- GeSiN2O [P21]: PBEsol E_form -1.22 eV/atom
- K3AuO [Pm-3m]: PBEsol unit-cell parameter a 5.205 Å, calculated density 3.889 g cm⁻³, mean NN distance 2.818 Å, average distance from K to its 2 nearest neighbors 2.603 Å [experimental value: a = 5.24 Å (diffraction)]
- ordered Ga0.4Al0.6Sb0.8As0.2 [R3m], (11-20) facet, 4.3 Å thick film: PBE E_vac − E_VBM 5.08 eV
- Ti2Ga, (10-10)-oriented film, thickness ≈ 8 Å: PBE electronic density of states near the Fermi level (within about 0.2 eV) 1.591 states/eV per atom
- 6H-SiC [P63mc], substitutional P on the Si site (PSi) (site 2 of 3), 1 out of 24: PBE substitution energy 1.78 eV
- monoclinic InGaO3 [C2/m], (100) surface, 12.7 Å film: HSE06@PBE (remark: doubtful: the step to a band edge, which was taken from another method's bands, may not hold here) E_vac − E_VBM 7.95 eV
- Al6PAs2Sb3 [P3m1], Si substituting for Sb (site 3 of 3), 1 in 12: PBEsol substitution energy 0.66 eV
- orthorhombic MgSiN2 [Pna21]: PBE atomic volume 10.9 Å³/atom
- corundum-type Ti2O3 [R-3c], (0001) facet, 7.0 Å thick film: LDA electronic density of states near the Fermi level (within about 0.2 eV) 1.238 states/eV per atom
- Sb2S3 [P-3m1], sheet, 2 layers: LDA E_vac − E_VBM 5.75 eV
- In4N3P [P-43m], neutral P interstitial, 32-atom cell, from the pure elements: LDA (remark: doubtful: it includes the strain energy of another functional's geometry) E_f 1.27 eV
- NbAs2 [C2/m]: PBE atomic volume 18.4 Å³/atom [experimental value: volume 18.01 Å³/atom (295 K, diffraction)]
- hexagonal ReB2, substitutional Ti on the Re site (TiRe), 1 out of 8: BLYP electronic density of states near the Fermi level (within about 0.4 eV) 0.230 states/eV per atom
- orthorhombic LaInO3 [Pnma], (100) facet, 5.9 Å thick film: PBEsol E_vac − E_VBM 5.44 eV
- ordered Ba0.5Ca0.5ZrO3 [I-42m]: HSE03 (remark: doubtful: it includes the strain energy of another functional's geometry) mixing energy relative to BaZrO3 and CaZrO3 in the I4/mcm structure 14.40 meV per atom
- γ-P3N5 [Imm2], (100) facet, 6.5 Å thick film: LAK electron work function 6.80 eV